Formula, Space group, Functional, Result, lab value
Sr3SbBO3, P63/mmc, Boltzmann equation in the hybrid HSE06, "HSE06 coherence fraction κC/(κP + κC) at 300 K 5.87 %; κL,max/κL,min at 300 K (HSE06, BTE) 1.02; lowest principal lattice thermal conductivity (LTC) at 300 K from an HSE06 phonon BTE calculation 2.53 W/mK; mean fractional phonon linewidth ⟨Γ/ω⟩ at T = 300 K from HSE06 2.5 %; average κL at 300 K (HSE06, BTE) 2.56 W/mK", -
Zr3ZnO, Cmcm, r2SCAN meta-GGA, "superconducting gap variation over the Fermi surface (r2SCAN) 30 %; ξ_clean (r²SCAN) 249 nm; λL (clean limit, r2SCAN) 70 nm; r2SCAN product λ⟨ω²⟩ of EPC constant and mean square phonon frequency 229 meV²; ω_log 17.4 meV", -
phosphorus (P), C2/m, HSE06+D3, calculated Eg 2.72 eV, "P (orthorhombic layered black phosphorus, Cmce): band gap = 0.3 eV (electrical measurements)"
Mg3Fe2O7, Cmc21, r2SCAN+U, G 78 GPa; Young's modulus 202 GPa, -